DFT results

Formula  Symmetry  Case  Functional  Remark  Result  experimental value
rock-salt NaCl  Fm-3m  -  HSE06+D3(BJ)  -  calculated minimum direct energy gap 6.384 eV  band gap = 9.0 eV
Mg1 O6 Si2 Zn1  R3, #146  -  HSE06@PBE  -  calculated minimum direct energy gap 6.763 eV  -
ordered SnS0.25Se0.75  Pm, #6  -  LDA  -  direction-averaged hole mass m_h (harmonic mean) 0.353 m0  -
tetragonal WO3  P4/ncc  -  PBE0  -  calculated E_gap 3.02 eV  WO3 (P21/c): band gap = 2.6 eV (n-type)
Ge1 S5 Se3 Sn3  Pm, #6  -  PBE+D3(BJ)  -  a 6.355 Å; cell length b 3.677 Å; lattice parameter c 11.68 Å; ρ 5.024 g/cm3; ⟨d_NN⟩ 2.561 Å; conventional unit-cell parameter β 90.21 °  -
ordered Mg0.4Zn0.6O  Imm2, #44  -0.5% (010) biaxial strain  MACE-MPA-0+D3(BJ) (machine-learned potential)  -  strain energy per atom 0.410 meV atom⁻¹; direction-averaged in-plane stress σ_ip (positive for tension) -1.095 GPa  -
Mn5 Nb5 Si6  P31m, #157  under 4 GPa pressure  PBE  -  volume change -2.428 %  -
rock-salt nickel monoxide  -  -  PBEsol  not the ground state; doubtful  net magnetic moment μ 0.34 Bohr magnetons per atom  -